DFT results

- Ge3Nb3O14 (space group P-1): HSE06 hybrid DFT calculated least direct gap 2.21 eV
- Ni9Si (space group Cmmm), (010) surface: r2SCAN meta-GGA surface energy 2.4 J/m²
- Co(SCN)2 (space group C2/m): HSE06 hybrid DFT calculated least direct gap 1.90 eV [lab value: band gap 3.2 eV (powder, diffuse reflectance)]
- CaGa2SiAs4 (space group I-42m): HSE06 hybrid DFT calculated band gap 0.7 eV
- ordered HgTe0.5S0.5 (space group R3m): r²SCAN+rVV10 net moment 0.0 μB per atom
- Y4C5 (space group Pbam): r2SCAN meta-GGA energy of formation -0.5 eV per atom
- YOF (space group P2_1/c): r²SCAN+U, at the ground state's structure estimated depth of Ce³⁺'s 5d level below the conduction band 0.74 eV
- Cd2Be3Se4S (space group Cmc21): HSE06 hybrid DFT calculated least direct gap 3.27 eV, calculated band gap with spin-orbit coupling 3.17 eV